According to r2SCAN, Zn$_3$S$_2$Se (P3m1) (+4.5% equibiaxial strain in (0001)) has an a-axis length of 4.048 angstrom, a lattice constant c of 18.50 angstrom, a D$_{calc}$ of 4.291 g/cm3, a mean NN distance of 2.374 angstrom, a minimum first-shell distance around Se of 2.454 angstrom and a longest Se–neighbour distance in the first coordination sphere of 2.472 angstrom. At the GFN1-xTB (tight binding) level, VTi$_4$N$_5$ (R$\bar{3}$m) shows a cell volume per atom of 9 Å³/atom. According to TPSS, hawleyite (CdS) (-1.5% equibiaxial strain in (111)) has a calculated band-gap energy of 1.2 eV. Experimentally, unstrained CdS (sphalerite, F-43m) has a band gap of 2.4 eV. According to PBE, Mg$_2$SbCl (P3m1) has a calculated band-gap energy of 1.0 eV. According to PBE, ordered LaAg$_2$Al$_{0.5}$Ga$_{0.5}$ (R$\bar{3}$m) has a ΔH$_f$ of -0.3 eV per atom. At the PBE level, ordered MgSe$_{0.75}$S$_{0.25}$ (Pm$\bar{3}$m) (+3.6% shear deformation between [001] and [110]) shows a strain energy per atom of 3.661 meV/atom and a σ$_{shear}$ of 1.621 GPa. According to rev-vdW-DF2, tetragonal magnesium copper oxide (MgCuO₂) (P4mm) (remark: doubtful) has a mean density of states in a window of roughly ±0.4 eV centred on E$_F$ of 0.223 states/eV per atom. According to PBEsol, Co$_2$Mn$_2$ZrCa (Imm2) has a cell volume per atom of 14 Å³/atom. According to PET-OMat-S (machine-learned potential), Mo$_2$NbCN$_2$ (P$\bar{6}$m2) (+1% equibiaxial strain in (11$\bar{2}$0)) has a strain energy per atom of 4.889 meV/atom and an average in-plane normal stress (+ tensile, − compressive) of 7.249 GPa. At the PBEsol level, a sheet of BP shows a calculated band-gap energy of 0.9 eV. At the RPBE level, ferroelectric NbLiO$_3$ (R3c) (-0.75% equibiaxial strain in (0001)) shows a cell volume per atom of 11 Å³/atom. Experimentally, unstrained NbLiO3 (R3c) has a volume of 10.63 Å³/atom (293 K, diffraction). According to PBE, CoAg3Cu2 (P4mm) (at 4.5 GPa) has a net magnetization of 0.3 μB per atom. According to LAK, Sr2OI2 (Cmmm) (remark: doubtful) has a hole effective mass (harmonic mean over directions) of 0.583 mₑ. According to WC, VTi$_3$C$_4$ (Pm$\bar{3}$m) has a calculated band-gap energy of 0.0 eV. At the LDA level, In$_4$NPAs$_2$ (R3m) (uniaxially strained by -4.5% along [0001]) shows a mean density of states in a window of roughly ±0.2 eV centred on E$_F$ of 0.077 states/eV per atom, a strain energy per atom of 16.41 meV/atom and a uniaxial normal stress (compression negative) of -4.824 GPa. At the PBEsol level, AlBAs2 (Cm) (+1% biaxial strain in the (001) plane) shows an a-axis length of 14.80 angstrom, a lattice parameter b of 3.477 angstrom, a lattice constant c of 10.73 angstrom, a D$_{calc}$ of 4.092 g/cm3, a mean NN distance of 2.148 angstrom and a minimum first-shell distance around As of 1.962 angstrom. At the CHGNet 0.3.0+D3(BJ) (machine-learned potential) level, a sheet of HfSeO shows a lowest Γ-point phonon frequency excluding acoustic modes (imaginary reported as negative) of 134.0 1/cm. According to PET-OMat-S (machine-learned potential), Sn$_2$Ag$_5$Hf (Pmm2) (+1% equibiaxial strain in (100)) has a cell volume per atom of 20 Å³/atom. At the PBEsol level, fluorite-type NiSi$_2$ (+3.6% strain along the [001] axis, no transverse cell relaxation) (remark: without LO-TO splitting) shows a highest Γ-point phonon frequency of 319 1/cm. At the PBEsol level, Cu$_2$GeO$_2$ (C2/c) shows a D$_{calc}$ of 6.216 g/cm3, a mean NN distance of 1.882 angstrom, an a-axis length of 7.605 angstrom, a lattice parameter b of 7.820 angstrom, a lattice constant c of 5.406 angstrom and a ∠(a, c) of the conventional cell of 129.6 deg. At the optB88-vdW level, ordered W$_{0.375}$Mo$_{0.625}$N (P3m1) (+1% equibiaxial strain in (0001)) (remark: doubtful: the average over energy may be far from the value at the Fermi level itself, and can even change the other way) shows a mean density of states in a window of roughly ±0.4 eV centred on E$_F$ of 0.392 states/eV per atom. At the SCAN level, GaSb (P4/mmm) shows a mean density of states in a window of roughly ±0.2 eV centred on E$_F$ of 0.503 states/eV per atom and a mean Fermi speed of 10.15 10⁵ m/s. At the r2SCAN level, Sn2CGe (P-4m2) shows a D$_{calc}$ of 6.109 g/cm3, a mean NN distance of 2.363 angstrom, an a-axis length of 3.932 angstrom, a lattice constant c of 5.664 angstrom and a mean distance between the tin site and the 2 closest atoms of 2.296 angstrom. At the PET-OMat-S (machine-learned potential) level, ordered In$_{0.5}$Al$_{0.5}$N (Cm) (Cm chemical order, 54% hetero-pairs) shows a cell volume per atom of 13 Å³/atom. At the SCAN level, β-Si$_3$N$_4$ (+0.75% equibiaxial strain in (11$\bar{2}$0)) shows a hole effective mass (harmonic mean over directions) of 1.006 mₑ. According to LDA, MnCd$_3$Te$_4$ (Pmm2) (+4.5% equibiaxial strain in (001)) has a calculated band-gap energy of 0.5 eV. At the PBEsol level, ordered CdSe$_{0.5}$Te$_{0.5}$ (R3m) shows a ΔE (vs. Pmc21 phase) of 4.29 meV/atom. According to LDA, VTaTi$_2$ZrN$_5$ (Imm2) (uniaxially strained by -1.5% along [001]) has a mean density of states in a window of roughly ±0.2 eV centred on E$_F$ of 0.583 states/eV per atom and a maximum local spin moment of 0.000 μB. According to PBE+D3(BJ), Na$_2$BaS$_2$ (P$\bar{3}$m1) has a cell volume per atom of 27 Å³/atom. At the MACE-MPA-0 (machine-learned potential) level, BaGeO$_2$S (P4/mmm) shows a cell volume per atom of 17 Å³/atom. According to PBE, t-ZrO$_2$ (uniaxially strained by -0.75% along [110]) has a strain energy per atom of 0.848 meV/atom and a uniaxial normal stress (compression negative) of -2.973 GPa. According to LDA+U, HfZr3O8 (C222) (remark: doubtful) has a hole effective mass (harmonic mean over directions) of 1.156 mₑ.